First-principles data

Calculations on Ta4Au (I4/m) (+1% biaxial strain in the (110) plane) with EAM (force field) yield a mean atomic volume of 18.5 Å³ per atom.
With PBEsol, we obtain for Ga₃In₂NAs₄ (R3m, no. 160) (+3% biaxial strain in the (0001) plane) a lowest zone-centre optic mode frequency (negative when imaginary) of 35.17 cm⁻¹.
Calculations on CuPt₂Y₂ (Immm, no. 71) with HSE06 yield a mean atomic volume of 20.2 Å³ per atom.
Calculations on Sc2Se3 (R-3c) with HSE06 yield a computed direct band gap of 2.169 eV. In experiments on Sc2Se3 (Fddd), the band gap is 2.13 eV.
Calculations on Ag₄PtCu (C2/m, no. 12) with HSE06 yield a computed band gap of 0.00 eV.
Calculations on TaSb2N3 (P4/mmm) with PBEsol yield a bulk modulus B of 142 GPa.
With PBEsol, we obtain for SnAu (I4/mmm, no. 139) a mean atomic volume of 22.7 Å³ per atom. In experiments on SnAu (P63/mmc), the volume is 22.35 Å³/atom (diffraction).
Calculations on SnInCu (P4/nmm, no. 129) with LDA yield a formation energy from the elements of -0.03 eV atom⁻¹.